Calculated properties

According to PBE, InPS4 (I-4) (+2% biaxial strain in the (001) plane, other dimensions held) has a wavenumber of the lowest-lying optical phonon at the Brillouin zone centre (negative if imaginary) of 73.19 1/cm, an average high-frequency dielectric constant of 5.183, a n_avg (long-wavelength limit, mean over directions) of 2.276 and a birefringence (n_e − n_o) of 0.080. In the lab, unstrained InPS4 (I-4) shows a refractive index of 2.4253 (at 508.6 nm, in the basal plane).
At the PET-OMat-S (machine-learned potential) level, Fe5B2Sn (I4/mcm) shows a cell volume per atom of 11.4 Å³ per atom.
At the LDA level, ZnNi2O4 spinel (no spin) (remark: doubtful) shows an average DOS within approximately ±0.4 eV of the Fermi level of 0.825 states/eV per atom.
At the PBE level, SrZrSi2 (Amm2) (+1% biaxial strain in the (001) plane, other dimensions held) (remark: doubtful: it includes the strain energy of another functional's geometry) shows an elastic strain energy of -4.715 meV atom⁻¹.
According to PET-OMat-S (machine-learned potential), Sr3CdFe2O6 (C2/m) (-1.6% biaxial strain in the (100) plane) has a cell volume per atom of 14.6 Å³ per atom.
At the LDA level, ZnO (P4_2/mnm) shows a cell volume per atom of 11.8 Å³ per atom. In experiments on ZnO (P63mc), the volume is 11.80 Å³/atom (diffraction).
At the GFN1-xTB (tight binding) level, NbWS4 (Cm) shows a cell volume per atom of 16.3 Å³ per atom.
At the GFN1-xTB (tight binding) level, TiS2 (P-3m1) (remark: doubtful: it relaxed to a cell whose proportions differ from the given one's by over 8%; without LO-TO splitting) shows a highest Γ-point phonon frequency of 312 1/cm.
At the PBE+D3(BJ) level, In8Te3Se3S2 (P3m1) (-2.4% uniaxial strain along [1-100]) shows an elastic strain energy of 2.839 meV atom⁻¹ and a uniaxial stress (tension positive) of -1.219 GPa.
At the rigid-ion Morse (force field) level, MnZnO2 (Pmc2_1) (-3% biaxial strain in the (001) plane) shows a cell volume per atom of 12.4 Å³ per atom.
According to PET-MAD-S 1.6 (machine-learned potential), ordered Hf0.25Zr0.5Ti0.25N (Imm2) (+0.75% biaxial strain in the (001) plane) has an elastic strain energy of 2.235 meV atom⁻¹ and an average in-plane stress (tensile positive) of 4.191 GPa.
According to PBEsol, Zn3PAs (Cmme) (at 16 GPa) has a cell volume per atom of 16.1 Å³ per atom.